First-principles data

InTi3N2 (P63/mmc)
functional: r²SCAN
density: 6.25 g/cm³
energy above competing phases: 19 meV/atom
cohesive energy: 5.78 eV/atom
states at Fermi level: 0.54 per eV per atom

tetragonal copper(I) selenide (#90), element: Cu, temperature: 600, vacancies: 0
functional: PET-MAD corrected by r2SCAN, by classical dynamics
remark: an upper limit
log tracer diffusion coefficient of Cu (or its upper limit) at 600 K in the perfect crystal: -5.16 log₁₀ of cm²/s

rhombohedral scandium tungstate (#167)
functional: r²SCAN
calculated band gap: 4.58 eV

orthorhombic MgC₇ (#65)
functional: r²SCAN
formation energy: 0.22 eV per atom

orthorhombic RbTi₃TaSi₆As₂ (#38)
functional: r²SCAN
bulk modulus: 96 GPa

orthorhombic Cu₃AsS₄
functional: HSE06+D3
magnetic moment: 0.00 μB per atom

trigonal ZrSi₂N₄ (#164)
functional: r²SCAN
bulk modulus: 99 GPa

NaLiNb2Te4 (Pnnm), (010) surface
functional: r2SCAN+rVV10
ionization energy: 1.84 eV

cubic Sc₁₇Co₈Ga₇ (#225)
functional: r²SCAN
volume: 17.7 Å³ per atom

Ni13Ir8Si2B6 (Fm-3m)
functional: r²SCAN
formation energy: -0.31 eV per atom

Li3InO3 (R-3)
functional: r2SCAN+rVV10
shear modulus: 66 GPa
Young's modulus: 164 GPa

Fe5SiN6 (C2), dilute Cu solute
functional: r²SCAN
heat of solution of Cu: 0.79 eV
heat of solution of Cu at saturation: 0.79 eV
change of volume by one atom of Cu: 0.3 Å³
excess of the heat at saturation over that from the element: 0.00 eV

Li2CdGeO4 (Pmn21)
functional: HSEsol
magnetic moment: 0.00 μB per atom

tetragonal NaAgAl₂Se₄(101) (#82), against: water
functional: HSE06, as a correction to r2SCAN+rVV10
remark: from the mean of two faces 1.0 eV apart
ionisation energy by HSE06: 6.14 eV
electron affinity by HSE06: 3.30 eV

oP10-chromium tetraboride
functional: revTPSS
magnetic moment: 0.00 μB per atom

anatase-type ZrO2 (I41/amd)
functional: HSE06
calculated band gap: 5.55 eV
experiment: ZrO2 (phase not stated): band gap 5.7 eV (approximate)

trigonal CaGaAlSi (#164)
functional: PBEsol
magnetic moment: 0.00 μB per atom

triclinic RaSn₂O₅ (#2)
functional: HSE06
volume: 17.0 Å³ per atom

orthorhombic Sn₃GeSe₄ (#26)
functional: r2SCAN+rVV10
formation energy: -0.41 eV per atom

tetragonal Sc₄NbGe₃(111) (#140)
functional: LDA
surface energy: 1.77 J/m²

rhombohedral PTO (#148)
functional: r²SCAN
volume: 16.4 Å³ per atom
experiment: PbTiO3 (P4mm): volume 12.68 Å³/atom (298 K, diffraction)

cubic Ba₂Sr₂As₃(310) (#199)
functional: r²SCAN
surface energy: 0.53 J/m²

hexagonal Zr₅Pb₄ (#193)
functional: r²SCAN
shear modulus: 60 GPa
Young's modulus: 150 GPa

cubic iridium oxide(111) (#205)
functional: BEEF-vdW, on RPBE's structures
adsorption energy of H by BEEF-vdW: -0.88 eV
adsorption energy of S by BEEF-vdW: -0.18 eV
adsorption energy of H less that of S by BEEF-vdW: -0.70 eV